DFT (r2SCAN) predicts that a neutral N vacancy in BeSiN2 (space group Pca21) (N-rich) has a formation energy of 6.28 eV. a learned potential (on structures that it relaxed and DFT didn't) gives cubic Li₃SbO₄ (space group #217) (ion: O, by: vacancy, directions: 1) a migration barrier for O by vacancies along the easiest path, by a learned potential of 2.08 eV. the study of doping limits (r2SCAN, against HSE06's band edges) gives monoclinic Li₆TaSb₁₇O₄₈ (space group #12) a p-type doping limit above the valence-band top of 1.58 eV and a n-type doping limit below the conduction-band bottom of -1.67 eV. DFT (r2SCAN) gives MoSeCl (space group F-43m) a net magnetic moment of 0.00 μB/atom. DFT (r2SCAN) gives Sr3WO6 (space group R-3) a formation energy of -2.97 eV/atom. r2SCAN+U+rVV10 predicts that triclinic Mn₁₃Ge₂I₂₄ (space group #2) has a formation energy of -0.70 eV/atom. DFT (r2SCAN) predicts that hexagonal scandium molybdenum silicide (Sc₃Mo₂Si₃) (space group #193) has a volume of 16.8 Å³/atom. r2SCAN+rVV10 predicts that tetragonal potassium lead tin germanide (K₄PbSnGe₂) (space group #82) has a bulk modulus of 17 GPa. r2SCAN+rVV10 gives Na21Sr2O(CN2)11(NH2) (space group Cm) a formation energy of -0.67 eV/atom. G0W0 with spin-orbit coupling gives cubic beryllium rhodium sulfide (BeRh₂S₄) (space group #227) a calculated band gap of 1.11 eV. r2SCAN+rVV10 predicts that Pd8GeS (space group P-4) has a formation energy of -0.26 eV/atom. r2SCAN+rVV10 predicts that tetragonal lithium barium aluminum silicide (LiBa₂AlSi₂) (space group #115) has a volume of 25.7 Å³/atom. hybrid DFT (HSE06) gives Ag4Bi2O5 (space group Pnna) a volume of 17.5 Å³/atom. Experimentally, it has a volume of 16.22 Å³/atom (diffraction). DFT-PBEsol gives triclinic Ni(NO₃)₂ (space group #2) a density of 2.53 g/cm³ and an energy above competing phases of 23 meV/atom. r2SCAN+U+rVV10 predicts that Co2O3 (space group Cm) has a volume of 10.2 Å³/atom. r2SCAN+rVV10 predicts that rhombohedral Sr₃Cd₂As₂S₂ (space group #166) has a bulk modulus of 54 GPa. DFT (r2SCAN) gives the (001) face of tetragonal LiMgNi₂Al₃ intermetallic (space group #107) (spin-unpolarized) a surface energy of 0.59 J/m2. hybrid DFT (HSE06) gives triclinic Cs₈LiZn₁₀AsS₁₆ (space group #1) a calculated band gap with spin-orbit coupling of 3.05 eV. r2SCAN+rVV10 gives orthorhombic ordered Cs₀.₂₅K₀.₇₅MgF₃ (space group #63) a volume of 13.3 Å³/atom. DFT-PBEsol predicts that rhombohedral Zr₂VAl₃ intermetallic (space group #166) has a largest atomic moment of 1.20 μB, a magnetisation of 0.00 T, a size of the spin polarisation at Fermi level of 0.00 % and a lead of parallel spins over the best other order of -49 meV per magnetic atom. DFT (r2SCAN) gives orthorhombic ordered ZnSn₀.₅Si₀.₅N₂ (space group #31) a bulk modulus of 181 GPa. r2SCANh predicts that triclinic PbLa₇GaAl₇O₂₄ (space group #1) has a calculated band gap of 1.73 eV. DFT (r2SCAN) gives the (100) face of orthorhombic strontium neodymium gallium oxide (SrNdGaO₄) (space group #33) (against: CdTe) (remark: 4f levels left out) a semilocal ionisation energy of 4.62 eV and a semilocal electron affinity of 0.28 eV. r2SCANh gives rhombohedral Zn₁₃InAsS₁₃ (space group #146) a formation energy of -0.94 eV/atom. a search for surface states (r2SCAN) predicts that TmAgSe2 (space group P212121) (remark: may differ on a face or cut of like energy; 4f levels left out) has a calculated reach of empty surface states into the gap of 0.00 eV, a calculated reach of filled surface states into the gap of 0.00 eV and a calculated part of the gap that surface states fill of 0.00 eV. DFT (r2SCAN) predicts that the (001) face of orthorhombic titanium niobium gallium germanide (Ti₃NbGaGe₇) (space group #25) has a surface energy of 1.18 J/m2. r2SCAN+rVV10 gives tetragonal neodymium bismuth telluride (Nd₄Bi₃Te) (space group #139) a shear modulus of 35 GPa and a Young's modulus of 88 GPa. hybrid DFT (HSE06) predicts that Ba2TiO3(O2) (space group P212121) has a calculated band gap of 5.74 eV. HSEsol predicts that triclinic Mg₈Mo₁₆O₅₅Te (space group #1) has a calculated band gap of 2.67 eV. DFT (r2SCAN) predicts that the (411) face of bcc Cr has a surface energy of 2.75 J/m2. As measured, Cr (bcc, Im-3m) has a mean surface energy of 2.2 J/m². DFT (r2SCAN) predicts that Ta3Co2OsN (space group Fd-3m) has a volume of 13.1 Å³/atom. r2SCAN+rVV10 gives the (103) surface of CuInSi2P4 (space group I-42m) a surface energy of 1.05 J/m2.